Simulation summary

| Formula | Space group | Case | experimental value | Method | Remark | Result |
|---|---|---|---|---|---|---|
| cubic PTO | - | relaxed from Pmmm | PbTiO3 (P4mm): Young's modulus = 81 GPa (298 K); PbTiO3 (phase not stated): Poisson's ratio = 0.2 (approximate, ceramic with PbTiO3 main phase) | MACE-MPA-0 (machine-learned potential) | - | G_VRH 89.15 GPa; polycrystalline Young's modulus (Hill) 228.8 GPa; energy relative to the P4mm phase 47.40 meV/atom; VRH Poisson's ratio 0.283; isotropic aggregate VP 6.067 km s⁻¹; isotropic aggregate VS 3.336 km s⁻¹ |
| NiMn₆SnO₁₂ | Cm | - | - | PBE+U | - | E_form -1.79 eV atom⁻¹ |
| Ti3W3SiGe2 | P-62m | - | - | revPBE | - | N(EF) 0.879 states/eV per atom |
| Sn2GeSi5 | Cm | +2% uniaxial strain along [100] | - | PBEsol | - | lattice constant a 15.33 Å; lattice parameter b 4.030 Å; lattice parameter c 6.978 Å; calculated density 3.932 g/cm³; avg. NN distance rNN 2.443 Å; minimum distance from Si to its nearest neighbors 2.389 Å |
| HfNiGe | F4̄3m | - | - | GW (G₀W₀@PBE) | - | calculated lowest direct band-gap energy E_dir 1.956 eV |
| Sr2HfTiO6 | I4/m | - | - | revPBE | doubtful: it includes the strain energy of another functional's geometry | E_form -3.04 eV atom⁻¹ |
| Mg₃SSe₂ | I4̄m2 | - | - | r2SCAN | - | bulk modulus K 53 GPa |
| TaMoS₄ | P6̄m2 | +2% (0001) biaxial strain | - | PBE+D3(BJ) | - | average volume per atom 18.7 A^3/atom |
| W₂MoS₆ | - | 2D sheet, strained +1% along both in-plane axes | - | PBEsol | - | calculated bandgap 1.70 eV |
| Ta2O5 | Cmmm | -1% biaxial strain in the (100) plane | - | PBEsol | - | strain energy 4.561 meV/atom; half-trace of the in-plane stress tensor (compression negative) -5.105 GPa |
| CaCdZn₆S₈ | P4̄2m | - | - | r2SCAN | - | direction-averaged hole mass mh (harmonic mean) 0.561 m₀ |
| GaN (gallium nitride) | F4̄3m | lattice fixed to that of FeN | unstrained GaN (hexagonal, P63mc): band gap = 3.36 eV (300 K) | PBEsol | - | calculated bandgap 3.08 eV |
| HgNbSeS₂ | - | 2D sheet | - | PBEsol | - | calculated lowest direct band-gap energy E_dir 1.361 eV |
| VCo₂Pb | Fm3̄m | - | - | WC | - | net magnetic moment μ 0.72 μB/atom |
| Co3Pt2Ni3 | P-4m2 | +2% biaxial strain in the (001) plane, other dimensions held | - | EAM (force field) | - | strain energy 11.49 meV/atom; half-trace of the in-plane stress tensor (compression negative) 7.509 GPa |
| PbGe₅ | I4̄m2 | - | - | LDA | - | elastic constant C33 101.3 GPa; elastic constant C44 48.20 GPa; VRH Poisson's ratio 0.233; isotropic aggregate VP 4.189 km s⁻¹; isotropic aggregate VS 2.472 km s⁻¹; Debye temperature ΘD from the average sound velocity 282.0 K |
| InAl7P8 | R3m | - | - | PBEsol | - | calculated density 2.720 g/cm³; avg. NN distance rNN 2.374 Å; lattice constant a 3.903 Å; lattice parameter c 76.54 Å; average of the 4 shortest interatomic distances from the In site 2.486 Å |
| PbSi₅N₈ | R3̄m | - | - | MACE-MPA-0+D3(BJ) (machine-learned potential) | - | elastic constant C44 151.5 GPa; VRH Poisson's ratio 0.209; isotropic aggregate VP 9.145 km s⁻¹; isotropic aggregate VS 5.546 km s⁻¹; Debye temperature ΘD from the average sound velocity 863.9 K |
| Ba₂ZrTiO₆ | Fm3̄m | - | - | GW (G₀W₀@PBE) | - | calculated lowest direct band-gap energy E_dir 3.952 eV |
| CaIn | Pm3̄m | -1% uniaxial strain parallel to [111] | - | r2SCAN | - | average volume per atom 28.3 A^3/atom |
| KCu₄Se₃ | P4/mmm | +2.4% uniaxial strain parallel to [100] | - | MACE-MPA-0 (machine-learned potential) | - | strain energy 1.569 meV/atom; uniaxial stress (tension positive) 1.011 GPa |
| CdSiO₃ (cadmium metasilicate) | R32 | - | CdSiO3 (monoclinic, P21/c): formation enthalpy = -1189 kJ/mol (298 K) | PBEsol | - | E_form -1.92 eV atom⁻¹ |
| Eu2CoIn8 | P4/mmm | - | - | PBE+U | - | E_form -0.26 eV atom⁻¹ |
| CuAl5 | Pmmn | at 1.5 GPa | - | PBEsol+D3(BJ) | - | calculated bandgap 0.00 eV |
| MgZnO₂ | Pmc2₁ | +2% uniaxial strain parallel to [100] | - | rigid-ion Morse (force field) | - | average volume per atom 11.9 A^3/atom |
| FeCo2Ni3 | P2/m | - | - | EAM (force field) | - | frequency of the lowest Γ-point optical mode (negative values denote imaginary frequencies) 109.2 1/cm |
| HfZr3O8 | P-4m2 | +2.4% uniaxial strain along [110] | - | PBEsol | - | calculated lowest direct band-gap energy E_dir 4.041 eV |
| In5PAs4 | Cm | - | - | PBE | - | lattice constant a 14.40 Å; lattice parameter b 4.344 Å; lattice parameter c 10.64 Å; calculated density 5.189 g/cm³; avg. NN distance rNN 2.642 Å; lattice angle β of the conventional cell 119.5 deg |
| Sc2AlN3 | Immm | - | - | r2SCAN | - | direction-averaged hole mass mh (harmonic mean) 0.402 m₀ |
| ZnSnO3 | R3c | +3% biaxial strain in the (0001) plane | - | r2SCAN | - | electron effective mass 0.20 m₀ |
| HfTi₃Si₄ | Pmmm | - | - | PBE | doubtful: it includes the strain energy of another functional's geometry | E_form -0.47 eV atom⁻¹ |
| rock-salt titanium nitride | Fm3̄m | - | volume = 9.51 Å³/atom (diffraction) | PW91 | - | average volume per atom 9.6 A^3/atom |